Calculated properties

r2SCAN+rVV10 predicts that K₄Np₃S₈Zr in R3̄m has a modulus of the Np atomic spin moment with SO coupling of 3.50 μB and a modulus of the Zr atomic spin moment with SO coupling of 0.38 μB.
r²SCAN predicts that Sc8Fe2In in Imm2 has a per-atom electron population of the occupied In(5p) states of 3.0 and a mean energy of the filled indium 5p states measured from the Fermi level of -2.05 eV.
r2SCAN+rVV10 predicts that Cs₃Cu₃P₂ in R3̄m has an effective mass of electrons in the (001) plane of 0.50 m_0 and an electron effective mass along c of 0.56 m_0.
r2SCAN+rVV10 shifted to the HSE06 gap gives CsNbS₄Tl₂ in I4̄2m a lowest photon energy with direct absorption coefficient α_dir ≥ 1 μm⁻¹ of 3.22 eV, a calculated absorption threshold measured from the band-gap energy of 0.05 eV, a lowest photon energy with direct absorption coefficient α_dir ≥ 10 μm⁻¹ of 3.45 eV, an absorption coefficient at 589 nm from direct transitions of 0.00 per μm and a η_max of an ideal 0.5 μm thick solar cell (direct transitions only) of 2.6 %.
r2SCAN+rVV10 gives AcBr₆In₂Rb in R3 a formation energy of -1.56 eV/atom.
r²SCAN predicts that LaNiRhSi₂ in P4/nmm has an ε1 at 633 nm of 3.6 and an Im(ε) at 633 nm of 14.
r²SCAN predicts that S₂Sc₅Se₅ in C2/m has a DOS at EF of 0.20 per eV per atom.
r2SCAN+rVV10 gives C₁₇H₂₀ClN in P2₁ an average Bader volume of C of 10.5 Å^3, an average Bader volume of H of 6.9 Å^3, an average Bader volume of N of 10.2 Å^3 and an average Bader volume of Cl of 30.1 Å^3.
r2SCAN+rVV10 gives MnRbSbTe₃ in P2₁/m a hole eff. mass (b direction) of 0.32 m_0, a hole effective mass at 4° from the a* axis of 1.4 m_0 and a mh* (4° from c) of 5.4 m_0.
r²SCAN predicts that Ga₉Hf₂Sc in P4/mmm has a per-atom electron population of the occupied Sc(3d) states of 2.1, a mean energy of the filled scandium 3d states measured from the Fermi level of -2.51 eV, a per-atom electron population of the occupied Hf(5d) states of 3.3, a mean energy of the filled hafnium 5d states measured from the Fermi level of -3.18 eV, a per-atom electron population of the occupied Ga(4s) states of 1.1 and a mean energy of the filled gallium 4s states measured from the Fermi level of -6.78 eV.
r2SCAN+rVV10 gives C₂HAgN₄O₂ in P2₁/c a volume per atom of 10.9 Å³ per atom. In the lab, C2HAgN4O2 (P21/c) shows a volume of 11.75 Å³/atom (296 K, diffraction).
r²SCAN gives LiO₆OsPb₂ in I4/m a volume per atom of 12.4 Å³ per atom.